First-principles data

At the HSE06 hybrid DFT level, the (100) surface of MoGeSi (P4/nmm) (5.1 Å film) shows a calculated band gap E_g of 0.00 eV.

At the HSE06+D3 level, Al2SnBr6 (R3, #146) shows a calculated band gap E_g of 3.14 eV.

According to HSE06 hybrid DFT, the (010) surface plane of Pb4SnS3Se2 (Cm, #8) (6.3 Å thick film) has a calculated band gap E_g of 1.01 eV.

At the HSE12 level, Hg2Ge2P3As (C2, #5) shows a calculated band gap E_g of 0.79 eV.

At the HSE06+D3(BJ) level, a sheet of Nb2WS5Se (Cm, #8) (layer count 1) shows a calculated band gap E_g of 0.00 eV.

At the HSE06 hybrid DFT level, the (100) surface plane of Rb2CaCl2I2 (I4/mmm, #139) (5.3 Å thick film) shows a calculated band gap E_g of 4.96 eV.

At the HSE12s level, TaRhNiCu (I-4m2, #119) shows a calculated band gap E_g of 0.00 eV.

According to r²SCAN+D3(BJ)-ATM, LiBiF4 (I41/a) has a calculated band gap E_g of 5.42 eV.

According to HSE12, the (001) surface plane of AuHgS (C2/m, #12) (19.4 Å thick film) has a calculated band gap E_g of 0.00 eV.

At the HSE06 hybrid DFT level, the (110) surface plane of NiBi2 (Pa-3, #205) (4.6 Å thick film) (remark: doubtful) shows a calculated band gap E_g of 0.28 eV.

At the HSE12 level, the (001) surface plane of potassium monouranate (K2UO4) (I4/mmm, #139) (13.2 Å thick film) (remark: doubtful: the k-points may have missed a band edge, or a crossing of bands) shows a calculated band gap E_g of 4.65 eV.

According to BEEF-vdW, Nb4B2SnGe (P-6m2) has a calculated band gap E_g of 0.00 eV.

At the HISS level, the (100) surface plane of Ni4ZnAl (C2/m, #12) (7.6 Å thick film) shows a calculated band gap E_g of 0.00 eV.

According to HSE06@PBE, Sn3S4Se2 (C2/m, #12) has a calculated band gap E_g of 1.56 eV.

At the evGW@r²SCAN level, chalcopyrite ZnSiAs2 (I-42d) shows a calculated band gap E_g of 1.73 eV. When it is measured, the band gap is 1.7 eV (chalcopyrite, 300 K, direct).

According to HSE06 hybrid DFT, the (11-20) surface of SrCaCu2As2 (P-3m1) (4.2 Å film) has a calculated band gap E_g of 1.44 eV.

At the DFT-LDA level, the (11-20) surface plane of IrAg2CuAl4 (P3m1, #156) (10.5 Å thick film) shows a calculated band gap E_g of 0.00 eV.

According to DFT-LDA, BaSrBi4O8 (Cm, #8) has a calculated band gap E_g of 2.59 eV.

According to HSE06 hybrid DFT, Zr5Mo (P-1, #2) has a calculated band gap E_g of 0.00 eV.

According to optB88-vdW, Nb4Ga2BC (P-31m) has a calculated band gap E_g of 0.00 eV.

At the DD-r²SCANH level, Ba2Ga2Al2Se7S (Cm, #8) shows a calculated band gap E_g of 3.51 eV.

According to HISS, the (010) surface plane of K2AgVS4 (Fddd, #70) (12.8 Å thick film) has a calculated band gap E_g of 2.29 eV.

According to N12-SX, a sheet of AgGaP2S6 (C2) (1 layer) has a calculated band gap E_g of 2.46 eV.

At the r2SCAN meta-GGA level, HfTi3Ga2 (Pmc21, #26) shows a calculated band gap E_g of 0.00 eV.

According to optB88-vdW, the (100) surface plane of BaPtGa3 (I4mm, #107) (11.2 Å thick film) has a calculated band gap E_g of 0.00 eV.

At the SCAN+rVV10 level, mercury(II) sulfide (HgS) (Pmmn, #59) (remark: doubtful: the gap is so narrow that the bands may be crossed or inverted) shows a calculated band gap E_g of 0.05 eV. In experiments on HgS (P3121), the band gap is 2.1 eV (red form).

At the r2SCAN meta-GGA level, Sc2Rh4ZnAgB (I4mm) shows a calculated band gap E_g of 0.00 eV.

At the r2SCAN meta-GGA level, the (110) surface plane of CaLa4Zn5 (P4/mmm, #123) (7.8 Å thick film) shows a calculated band gap E_g of 0.00 eV.

At the HISS level, a sheet of SiSSe (P21/c) (1 layer) shows a calculated band gap E_g of 4.42 eV.

At the HSE12s level, Hg2SeTe (Pmn21, #31) shows a calculated band gap E_g of 0.00 eV.

According to HSE06 hybrid DFT, the (100) surface plane of SrPtAs (I41md, #109) (12.8 Å thick film) has a calculated band gap E_g of 0.00 eV. Experiment gives bulk SrPtAs (P63/mmc) a band gap of 0 eV (a metal, no gap).

According to rVV10, W5As4 (I4/m, #87) has a calculated band gap E_g of 0.00 eV.